La3MnInS7 (P6_3, no. 173) was studied in B1WC (remark: not the ground state; doubtful), where its calculated bandgap energy equals 2.69 eV.
Within HSE06, the intermetallic YScInAl (110) surface (F-43m) (10.0 Å thick layer) is found to have a calculated bandgap energy of 0.00 eV.
Within HSEsol, a (100) film of RuRh8 (about 8 Å thick ({110} on the underlying cubic axes), with Au for the outermost Rh) is found to have a calculated bandgap energy of 0.00 eV.
The (100) surface of PdAuAgIn (I-4m2) (4.2 Å film) was studied in HSE06, where its calculated bandgap energy equals 0.00 eV.
vanadium tantalum niobium carbide (VTa$_{2}$NbC$_{4}$) (R3m) was studied in HISS, where its calculated bandgap energy equals 0.00 eV.
Experiment gives SnSSe (alloy, P-3m1) a band gap of 1.59 eV (nanostructure, diffuse reflectance). Within HSE06+D3, a two-dimensional crystal of SnSSe (C2/c) (3 ML) is found to have a calculated bandgap energy of 1.85 eV.
Within HSEsol, intermetallic MgZrIrAl (F-43m) is found to have a calculated bandgap energy of 1.42 eV.
Within HISS+SOC, the (110) surface of TaNbVW (F-43m) (4.5 Å film) is found to have a calculated bandgap energy of 0.00 eV.
Within HSE06, the (010) surface of Ti5TaN6 (C2/m) (4.5 Å film) is found to have a calculated bandgap energy of 0.00 eV.
Within r2SCAN, the intermetallic Ti$_{4}$Ru$_{5}$Al (101) surface (P4/mmm) (8.9 Å thick layer) is found to have a calculated bandgap energy of 0.00 eV.
Within HSE06, a (10-10)-cut slab of titanium cobalt germanide (TiCoGe) (≈10-Å-thick layer with the outermost Co substituted by Mo, indices in the ordered crystal's lattice basis) is found to have a calculated bandgap energy of 0.00 eV.
cadmium mercury sulfide (Cd$_{3}$HgS$_{4}$) (Pm) was studied in MS0, where its calculated bandgap energy equals 1.07 eV.
intermetallic Ba$_{2}$AgCu (R3m) was studied in HSE06, where its calculated bandgap energy equals 0.00 eV.
The (100) surface plane of lead mercury sulfide (Pb$_{2}$HgS$_{3}$) (C2/m) (18.0 Å thick layer) was studied in HISS+SOC, where its calculated bandgap energy equals 1.35 eV.
YMnC2 (P63/mmc) was studied in HSE06, where its calculated bandgap energy equals 0.00 eV.
Within r2SCAN, the (010) surface of SrLa5Au6 (Cmmm) (7.9 Å film) is found to have a calculated bandgap energy of 0.00 eV.
iron chromium selenide (FeCr$_{2}$Se$_{4}$) (C2/m) was studied in HSE06 (remark: doubtful: the run may have ended in a false, metastable or unconverged electronic or spin state), where its calculated bandgap energy equals 0.00 eV.
BaYb2NiO5 (Immm) was studied in PBEsol (remark: 4f levels left out), where its calculated bandgap energy equals 0.00 eV.
Within HSE06, GaTi$_{2}$C MAX phase (P6$_{3}$/mmc) is found to have a calculated bandgap energy of 0.00 eV.
TaAlSi (P3212) was studied in HSEsol, where its calculated bandgap energy equals 0.00 eV.
The (100) surface of ScAgGa (Immm) (6.7 Å film) was studied in HSE06, where its calculated bandgap energy equals 0.00 eV.
Within HSE06, the (100) surface of TiSiNbGe3 (C2) (8.6 Å film) is found to have a calculated bandgap energy of 0.00 eV.
A sheet of PdTeO3 (P21/m) (2 layers) was studied in HISS+SOC, where its calculated bandgap energy equals 3.36 eV.
the intermetallic PdNiSn (001) surface (P2$_{1}$/m) (12.4 Å thick layer) was studied in HSE06, where its calculated bandgap energy equals 0.00 eV.
ZrTiZnGa (I-4m2) was studied in PBEsol+DMFT, where its calculated bandgap energy equals 0.00 eV.
Within r2SCAN-L, a (010)-cut slab of intermetallic Mg$_{3}$Ga$_{2}$Al (approximately 7 Å in thickness, {001}-oriented in the parent tetragonal frame, indium in place of the outermost magnesium) is found to have a calculated bandgap energy of 0.00 eV.
Within HSE06, the calcium zirconium oxide (010) surface (Cmcm) (20.7 Å thick layer) is found to have a calculated bandgap energy of 2.67 eV.
Within r2SCAN, the (10-10) surface plane of palladium platinum germanide (PdPtGe) (P6$_{3}$mc) (10.6 Å thick layer) is found to have a calculated bandgap energy of 0.00 eV.
Within mBEEF, TiInAl2N4 (Pm) is found to have a calculated bandgap energy of 0.00 eV.
Within HSE06, the (101) surface of BaRh2Ge2 (I4/mmm) (11.8 Å film) is found to have a calculated bandgap energy of 0.00 eV.
Within PBEsol, the (100) surface of Y5Fe2 (C2/c) (7.7 Å film) is found to have a calculated bandgap energy of 0.00 eV.
The (11-20) surface of MgZnS2 (P3m1) (5.8 Å film) was studied in HSE12, where its calculated bandgap energy equals 4.43 eV.